Calculated properties

Zr6Al2P(10-10) [P-62m], film 13.0 angstroms in thickness by DFT-LDA (remark: doubtful: it includes the strain energy of another functional's geometry) → surface energy 1.97 J/m2
Ti2IrCo2NiAl2 [P-4m2] by N12 → spin polarisation near the Fermi level 10.07 %, largest spin moment on one atom 0.747 μB
Pb4SSe3 [C2/m] by DFT-LDA → bulk modulus 60 GPa
AuTlS2 [P4/mbm], Sn_Tl, 1/8 substitution by optB88-vdW (remark: doubtful: it includes the strain energy of another functional's geometry) → substitution energy 0.65 eV
KNaGdTaO5 [P4/nmm], Cl_O (6-fold site), 1/20 substitution by DFT (r2SCAN) → net spin moment of the cell 29 μB, largest spin moment on one atom 6.755 μB
hexagonal Sb2Te [P-3m1], Ca substituting for Sb (site 1 of 3), 1 in 24 by HSE06+D3(BJ) → density of states within about 0.4 eV of the Fermi level 0.157 states/eV per atom
KCrOsO6 [P312] by DFT-LDA (remark: not the ground state) → density of states within about 0.2 eV of the Fermi level 0.524 states/eV per atom, spin polarisation near the Fermi level 11.55 %, largest spin moment on one atom 1.732 μB
scandium aluminate perovskite, Mn_Al, 1/8 substitution by DFT (PBEsol) → calculated gap between filled and empty levels 0.632 eV
InGaO3 [P6_1] by DFT (r2SCAN) → formation energy -1.83 eV/atom
Cd3Se2Te [I-4m2] by DFT (r2SCAN) → bulk modulus 48 GPa
HfTi2Al2, film, in (100) orientation,, ca. 7 Å thick, in the ordered crystal's own setting, outermost Al sites occupied by In by DFT (PBEsol) → density of states within about 0.2 eV of the Fermi level 1.168 states/eV per atom
TaCo2 [Fd-3m], Sc_Ta, 1/8 substitution by DFT (PBEsol) (remark: doubtful) → net spin moment of the cell 5.719 μB
Fe12GaSn [P2/m] by vdW-DF2 → magnetic moment 1.85 μB/atom
NaTaOCl4 [C2/m], two-dimensional (2D) nanosheet, 2-layer stack by MVS (remark: doubtful: the cells may differ in a second way, such as a distortion that only some of them made, so their differences needn't come from the stated change) → electron effective mass 0.95 m_e
RbKMgH4 [I4mm] by DFT (r2SCAN) → formation energy -0.34 eV/atom
Ca6Pd5Ag(010) [Cmmm], film 22.3 angstroms in thickness by DFT (r2SCAN) → mean distance to the nearest neighbour 2.981 Å, distance between the film's outermost nuclei 20.32 Å, shortest distance between two atoms 2.870 Å
CaRh2Al2(100) [P4/mbm], film 3.7 angstroms in thickness by BEEF-vdW → density of states within about 0.2 eV of the Fermi level 0.784 states/eV per atom
AgAl [Pmmn] by DFT (r2SCAN) → lattice constant a 2.902 Å, lattice constant b 4.718 Å, lattice constant c 4.761 Å, density 6.872 g/cm³, mean distance to the nearest neighbour 2.748 Å, shortest distance between two atoms 2.748 Å
rock-salt lead(II) telluride(110) [Fm-3m], film 9.1 angstroms in thickness by r²SCAN+rVV10 → electron affinity 3.78 eV [experimental value: PbTe (Fm-3m): electron affinity 4.6 eV (photoemission)]
Pd13In3 [Amm2], neutral V_Pd (site 4 of 7), 32-atom supercell, Pd-rich conditions by GAM (remark: doubtful: it includes the strain energy of another functional's geometry) → formation energy 1.42 eV
Al2Si2O7, (010) film, about 12 Å thick (on the ordered crystal's own axes), with In for the outermost Al by HSEsol → calculated smallest direct gap 4.359 eV
PtCu3(0001) [P6_3/mmc], film 10.6 angstroms in thickness by DFT (r2SCAN) → surface energy 1.60 J/m2
Ta5As2P3 [P-6m2], Al substituting for As, 1 in 6 by hybrid DFT (HSE06) → substitution energy 3.08 eV
Ru3RhAl4 [I4/mmm], (100) surface, 4.2 Å film by hybrid DFT (HSE06) → calculated band gap 0.00 eV